First-principles data

BaAgF₄ (barium silver fluoride) (C2/c) | DFT (r2SCAN) | Curie temperature (Tc): 11 K | magnetic ordering temperature in the mean-field approximation: 21 K | Curie–Weiss temperature: 21 K | magnon bandwidth: 22 meV | Dsw: 16 meV Å² | exchange stiffness: 0.07 pJ/m
AgCd₂WO₆ (silver cadmium tungsten oxide) (C2/m) | DFT (r2SCAN) | electron effective mass m*: 3.90 m0
Rb₄Re₆S₁₃ (rubidium rhenium sulfide) (C2/c) | r2SCAN+rVV10 | formation energy from the elements: -0.90 eV/atom
northupite (Na₃Mg(CO₃)₂Cl) | DFT (r2SCAN) | cell volume per atom: 13.2 Å³/atom; vs lab value: volume = 13.39 Å³/atom (diffraction)
InGeF₃ (P2₁/m) | r2SCAN+rVV10 shifted to the HSE06 gap | refractive index in the long-wavelength limit: 1.92 | ε∞: 3.67 | 589 nm refractive index: 2.00 | long-wavelength refractive-index anisotropy: 0.058 | refractive-index anisotropy at 589 nm: 0.072 | νd: 15
La₃Ni₂Ga₃ intermetallic (C2/m) | DFT (r2SCAN) | ρλ product along the least favorable axis: 32.0 ×10⁻¹⁶ Ω m²
MgRuBi intermetallic (P4/nmm) | DFT (r2SCAN) | L* value: 68 | redness (a*): 1 | colour coordinate b*: 1 | C*ab: 2
GaTaOBr₄ (C2) | r2SCAN+rVV10 | occupation n_4s per Ga atom: 1.9 | occupied Ga 4s band center relative to the valence band maximum: -3.08 eV | occupation n_4p per Ga atom: 0.7 | occupied Ga 4p band center relative to the valence band maximum: -2.80 eV | occupation n_5d per Ta atom: 2.7 | occupied Ta 5d band center relative to the valence band maximum: -3.98 eV
BaAuGa intermetallic (P6₃/mmc) | DFT (r2SCAN) | N_5d(EF) of Ba in states/(eV·Ba atom): 0.42 | N_5d(EF) of Au in states/(eV·Au atom): 0.079 | N_4s(EF) of Ga in states/(eV·Ga atom): 0.036 | N_4p(EF) of Ga in states/(eV·Ga atom): 0.81
TaRuZn (Cmcm) | DFT (r2SCAN) | ε′(633 nm): 9.4 | ε″(633 nm): 18
LaSbS₂Br₂ (P2₁/c) | r2SCAN+rVV10 | average Bader volume per La atom: 20.7 Å3 | average Bader volume per Sb atom: 25.8 Å3 | average Bader volume per S atom: 26.1 Å3 | average Bader volume per Br atom: 34.8 Å3
Sc2Mg2Au3 (R-3m) | DFT (r2SCAN) | calculated band gap including spin-orbit coupling: 0.00 eV
Tl₂PuBr₆ (thallium plutonium bromide) (P3̄1m) | r2SCAN+rVV10 | effective mass of holes in the a–b plane: 0.64 m0 | hole effective mass along [001]: 2.0 m0
CaIn5Bi2 (Pbam) | r2SCAN+rVV10 | interband imaginary permittivity ε″ at 0.5 eV: 157 | interband imaginary permittivity ε″ at 0.75 eV: 118 | interband imaginary permittivity ε″ at 1 eV: 78 | interband imaginary permittivity ε″ at 1.25 eV: 54 | interband imaginary permittivity ε″ at 1.5 eV: 44 | interband imaginary permittivity ε″ at 2 eV: 27
Au₄SiP₈ (I4₁/a) | DFT (r2SCAN) | nearest-neighbour P–P distance: 2.18 angstrom | minimum Si–P interatomic distance: 2.27 angstrom | minimum Au–P interatomic distance: 2.37 angstrom
Sr₂Au₃Al intermetallic (Fmmm) | DFT (r2SCAN) | wavelength of the dip in R(λ): 620 nm | reflectivity at the dip: 57 %
TlCuZrTe₂S (Cmcm) | r2SCAN+rVV10 | interband imaginary permittivity ε″ at 3 eV: 12 | interband imaginary permittivity ε″ at 5 eV: 8.5
Mg14MnTiO16 (Pmmm) | r2SCAN+U | ⟨q_Bader⟩(Mg): 1.74 e | ⟨q_Bader⟩(Mn): 1.46 e | ⟨q_Bader⟩(Ti): 1.52 e | ⟨q_Bader⟩(O): -1.71 e
PtS₂Cl₈ (P2₁/c) | r2SCAN+rVV10 | occupation n_5d per Pt atom: 8.1 | occupied Pt 5d band center relative to the valence band maximum: -3.56 eV | occupation n_3p per S atom: 3.5 | occupation n_3p per Cl atom: 5.2 | occupied Cl 3p band center relative to the valence band maximum: -2.27 eV
Pd₁₄InBi intermetallic (P4/mmm) | DFT (r2SCAN) | C11: 228 GPa | C12: 112 GPa | C13: 160 GPa | C33: 192 GPa | C44: 72.3 GPa | C66: 25.3 GPa
LiMgBr₃ (lithium magnesium bromide) (C2/m) | r2SCAN+rVV10 | formation energy from the elements: -1.69 eV/atom
KMo₂SbO₈ (P1̄) | DFT (r2SCAN) | occupation n_5p per Sb atom: 1.4 | occupied Sb 5p band center relative to the valence band maximum: -3.79 eV | occupation n_2p per O atom: 4.8 | occupied O 2p band center relative to the valence band maximum: -2.92 eV
La₂MgCu₄Zn₃ intermetallic (P4̄m2) | DFT (r2SCAN) | spectral reflectance R(λ) at 450 nm: 59 % | spectral reflectance R(λ) at 550 nm: 61 % | spectral reflectance R(λ) at 633 nm: 67 % | spectral reflectance R(λ) at 650 nm: 70 %
Y₂Ni₃PtSi₄ (yttrium nickel platinum silicide) (P4̄m2) | DFT (r2SCAN) | ρλ product along the least favorable axis: 20.0 ×10⁻¹⁶ Ω m² | current spin polarization: 13 %
Y4Bi3Sb (P2/c) | r2SCAN+rVV10 | minimum Y–Sb interatomic distance: 3.11 angstrom | minimum Y–Bi interatomic distance: 3.13 angstrom
Ce₂PtP₂O (C2/m) | DFT (r2SCAN) | electric field gradient (EFG) Vzz at oxygen nuclei: 0.46 ×10²¹ V/m² | quadrupole asymmetry parameter for oxygen: 0.88 | O quadrupolar coupling magnitude: 0.288 MHz | highest NQR transition frequency for O: 0.078 MHz
C₁₆H₁₃BrN₂O₃ (Cc) | r2SCAN+rVV10 | minimum H–O interatomic distance: 0.97 angstrom | minimum H–N interatomic distance: 1.05 angstrom | minimum C–H interatomic distance: 1.08 angstrom | minimum C–O interatomic distance: 1.25 angstrom | minimum C–N interatomic distance: 1.29 angstrom | nearest-neighbour C–C distance: 1.36 angstrom
Fr₂TlAlH₆ (francium thallium aluminum hydride) (Fm3̄m) | DFT (r2SCAN) | minimum Al–H interatomic distance: 1.79 angstrom | minimum Tl–H interatomic distance: 2.69 angstrom | minimum Fr–H interatomic distance: 3.20 angstrom
C₁₂H₁₃O₉Rb (P1̄) | r2SCAN+rVV10 | effective hole mass mh parallel to [101]: 6.9 m0 | effective mass of holes in a direction inclined at 18° to [011]: 22 m0
AgTe₂F₁₁ (Ima2) | DFT (r2SCAN) | energy separation between the two highest valence bands: 0.16 eV
Sr₃Mg₂Sn₄ intermetallic (C2/m) | DFT (r2SCAN) | formation energy from the elements: -0.63 eV/atom
VNi₆Pt intermetallic (P6̄m2) | DFT (r2SCAN) | density of states at the Fermi level with spin-orbit coupling: 1.05 per eV per atom | SOC-corrected cohesive energy: 4.73 eV/atom